Calculated properties

Formula; Symmetry; Case; measured; Method; Remark; Volume per atom [Å³/atom]
orthorhombic SrAl2ZrO6; Imm2; at 3 GPa; -; rigid-ion Morse (force field); -; 10.3
hexagonal TaMn2; P6_3/mmc; -3% biaxial strain in the (10-10) plane; unstrained TaMn2 (P63/mmc): volume = 13.26 Å³/atom (diffraction); DFT-PBEsol; -; 12.3
orthorhombic CoRu3Si8; Cmmm; -; -; MACE-MPA-0 (machine-learned potential); doubtful: it relaxed to a cell whose proportions differ from the given one's by over 8%; 13.8
PtNiGeSi; Pm; at 5 GPa; -; DFT-PBE; -; 14.1
trigonal diindium trioxide (In2O3); P-3m1; -; In2O3 (R-3c): volume = 12.61 Å³/atom (diffraction); DFT-PBEsol; -; 12.4
In2AlAs3; P3m1; -; -; DFT-PBEsol; -; 26.3
tetragonal Sm2Mn2Pb; P4/mbm; -; -; DFT-PBE; -; 23.8
tetragonal Hf2ZrNbO8; P-4m2; -; -; MACE-MPA-0 (machine-learned potential); -; 11.3